Simulation summary

monoclinic Al1 F5 Sr1 (P2_1/c)
functional: HSE06
calculated least direct gap: 9.84 eV

monoclinic Te3 Ti1 (P2_1/m)
functional: r²SCAN+rVV10
bulk modulus: 36 GPa

cubic Co1 Tc1 Zr2 (Fm-3m)
functional: r2SCAN
largest atomic moment: 1.37 μB
magnetisation: 0.00 T
size of the spin polarisation at Fermi level: 0.00 %
lead of parallel spins over the best other order: -62 meV per magnetic atom

tetragonal Mn1 Pt4 (I4/m)
functional: r2SCAN
shear modulus: 74 GPa
Young's modulus: 199 GPa

tetragonal In2 Nb5 (I4/mmm)
functional: r²SCAN+rVV10
volume: 18.9 Å³ per atom

Tb2Zn2Ga3 (Cmcm)
functional: r2SCAN
volume: 19.7 Å³ per atom

hexagonal As1 K1 Sn1 (P6_3mc)
functional: QSGW with the vertex
band gap by QSGW with the vertex: 1.49 eV
least direct gap by QSGW with the vertex: 1.49 eV
measured: band gap = 0.65 eV (powder, diffuse reflectance)

rhombohedral ordered Cd0.5Zn0.5Se (R3m)
functional: r²SCAN+rVV10
volume: 25.3 Å³ per atom

orthorhombic Nb1 Si1 (Cmcm), isolated Ga solute atom
functional: r2SCAN
heat of solution of Ga: 0.06 eV
heat of solution of Ga at saturation: 0.20 eV
change of volume by one atom of Ga: 2.6 Å³

Ba2MgMoO6 (Fm-3m)
functional: r2SCAN
volume: 13.3 Å³ per atom

orthorhombic Gd2 O5 Zr1 (Pnma)
functional: HSE06
calculated least direct gap: 5.43 eV
calculated band gap with spin-orbit coupling: 5.37 eV

monoclinic Rh1 Ru1 S4 (P2_1/c)
functional: r2SCAN
density: 6.03 g/cm³
energy above competing phases: 53 meV/atom
cohesive energy: 4.51 eV/atom
states at Fermi level: 0.32 per eV per atom